{"formula": "ZrNbN₂", "sg": "Pmma", "xc": "PBE", "electronic density of states near the Fermi level (within about 0.4 eV) [states/eV per atom]": 0.399}
{"formula": "Hg2SSe", "sg": "P3m1", "xc": "PBEsol+D3", "average volume per atom [Å^3/atom]": 26.9}
{"formula": "Te₅Se₃", "sg": "I4/mmm", "xc": "PBEsol", "electronic density of states near the Fermi level (within about 0.4 eV) [states/eV per atom]": 0.586}
{"formula": "GaAl₄As₅", "sg": "Imm2", "case": "neutral antisite As on the Al sublattice (site 2 of 2), 30-atom supercell, elemental reference states", "xc": "r2SCAN", "remark": "doubtful: it includes the strain energy of another functional's geometry", "formation energy E_f [eV]": 2.54}
{"formula": "BiSbSeTe2", "sg": "Pm", "xc": "r²SCAN+D3(BJ)", "harmonic average of the effective mass of holes over crystal directions [m_0]": 0.075}
{"formula": "MgCd3Zn2O6", "sg": "P3m1", "xc": "HSE06@PBE", "calculated widest band gap in the vicinity of the Fermi level [eV]": 1.427, "calculated electronic gap between occupied and empty levels [eV]": 1.427}
{"formula": "Sc₆FeSb₂", "sg": "P6̄2m", "case": "Sn replacing Sb, sublattice concentration 1/6", "xc": "PET-OMAD-S (machine-learned potential)", "substitutional energy [eV]": 0.64}
{"formula": "Ni2GeSi", "sg": "Pmc21", "case": "(010) surface, 17.2 Å film", "xc": "revPBE", "electronic density of states near the Fermi level (within about 0.2 eV) [states/eV per atom]": 0.443}
{"formula": "RuGe", "sg": "Pm-3m", "case": "Pt substituting for Ru, 1 in 16", "xc": "PBEsol", "remark": "doubtful", "substitutional energy [eV]": 0.27}
{"formula": "BaAg₂TiS₄", "sg": "I222", "case": "neutral Ba vacancy, 32-atom host supercell", "xc": "PBEsol", "calculated widest band gap in the vicinity of the Fermi level [eV]": 0.443, "calculated electronic gap between occupied and empty levels [eV]": 0.000}
{"formula": "Li₇AgAuN₃", "sg": "R3m", "xc": "PET-MAD-S 1.6 (machine-learned potential)", "Γ-point frequency of the computational cell's topmost phonon branch [1/cm]": 746.6}
{"formula": "Ti₂CN (010) surface", "sg": "Cmmm", "case": "d_slab = 17.0 Å", "xc": "PBEsol", "surface energy [J/m^2]": 1.62}
{"formula": "Pb4SnS5", "sg": "I4/mmm", "case": "(100) surface, 8.5 Å film", "xc": "HSEsol", "ionization potential [eV]": 4.91}
{"formula": "VGe₂Sb", "sg": "R3m", "xc": "PET-OMAD-S (machine-learned potential)", "formation enthalpy [eV/atom]": 0.15}
{"formula": "Hf₄Se₃STe₄", "case": "two-dimensional (2D) nanosheet", "xc": "AM05", "remark": "doubtful: it includes the strain energy of another functional's geometry", "formation enthalpy [eV/atom]": -1.10}
{"formula": "rutile HfO₂ (001) surface", "case": "d_slab = 9.6 Å", "xc": "PBEsol", "surface energy [J/m^2]": 1.81}
{"formula": "Al₂Cu", "sg": "P3̄m1", "case": "neutral Al vacancy, in-plane biaxial strain of +2%, (0001) orientation (pseudocubic {111}), 27-atom simulation cell, Al-rich growth conditions", "xc": "SCAN", "remark": "doubtful: it includes the strain energy of another functional's geometry", "formation energy E_f [eV]": 1.54}
{"formula": "chalcopyrite AgAlSe₂", "xc": "PBEsol", "average volume per atom [Å^3/atom]": 24.1, "measured": "volume = 23.83 Å³/atom (diffraction)"}
{"formula": "CoFe (001) surface", "sg": "Imma", "case": "d_slab = 11.9 Å", "xc": "SevenNet-l3i5 (machine-learned potential)", "surface energy [J/m^2]": 2.62}
{"formula": "Ga₄AlAs₄Sb", "sg": "Cm", "xc": "PBEsol", "cell parameter a [Å]": 21.14, "unit cell dimension b [Å]": 4.075, "c [Å]": 5.741, "theoretical density [g/cc]": 5.072, "average nearest-neighbour interatomic distance [Å]": 2.468, "lattice angle β of the conventional cell [°]": 105.7}
{"formula": "Ga₃AlIn₂N₆", "sg": "P31m", "xc": "PBEsol", "calculated min. direct gap [eV]": 1.229}
{"formula": "Pb2TiSnO6", "sg": "I4mm", "xc": "vdW-DF", "formation enthalpy [eV/atom]": -2.00}
{"formula": "CaF2-type CoSi₂ (111) surface", "case": "d_slab = 12.3 Å", "xc": "PBEsol", "electronic density of states near the Fermi level (within about 0.2 eV) [states/eV per atom]": 0.521}
{"formula": "Al2TaNbO8", "sg": "Immm", "xc": "PBE", "formation enthalpy [eV/atom]": -2.80}
{"formula": "MgSn₂Br₆ (101̄0) surface", "sg": "P3̄1m", "case": "d_slab = 6.1 Å", "xc": "LDA", "ionization potential [eV]": 6.18}
{"formula": "RuAs (001) surface", "sg": "Pnma", "case": "d_slab = 12.7 Å", "xc": "PBEsol", "surface energy [J/m^2]": 1.69}
{"formula": "CdZnO₂", "sg": "P3m1", "case": "neutral Zn vacancy (site 3 of 3), 36-atom host supercell", "xc": "PBEsol", "remark": "doubtful: the moment doesn't fit the electron count, so bands are partly filled on this k-mesh", "total spin moment per cell [μ_B]": 0.750, "largest atomic spin magnetic moment [μ_B]": 0.086}
{"formula": "Ge₂SSe (010) surface", "sg": "Cm", "case": "d_slab = 3.8 Å", "xc": "HSEsol", "E_vac − E_CBM [eV]": 3.80}
{"formula": "BaTe", "case": "film with its surfaces parallel to the (110) planes, approximately 10 Å thick, with Sr on the outermost Ba sites", "xc": "HSE06@PBE", "E_vac − E_CBM [eV]": 2.42}
{"formula": "CuO", "sg": "P42/mmc", "case": "(101) surface, 7.7 Å film", "xc": "PBE+D3(BJ)", "electronic density of states near the Fermi level (within about 0.2 eV) [states/eV per atom]": 0.720}
{"formula": "SrZn₂As₂ (112̄0) surface", "sg": "P3̄m1", "case": "d_slab = 8.5 Å", "xc": "PBE", "average nearest-neighbour interatomic distance [Å]": 2.625, "film thickness (nucleus to nucleus) [Å]": 6.633, "closest atom–atom distance [Å]": 2.480}
{"formula": "Ga₂Al₂PAs₃", "sg": "P4̄m2", "case": "with +0.5% equibiaxial strain parallel to (001) in the ordered crystal's frame", "xc": "PBEsol", "cell parameter a [Å]": 3.994, "c [Å]": 11.14}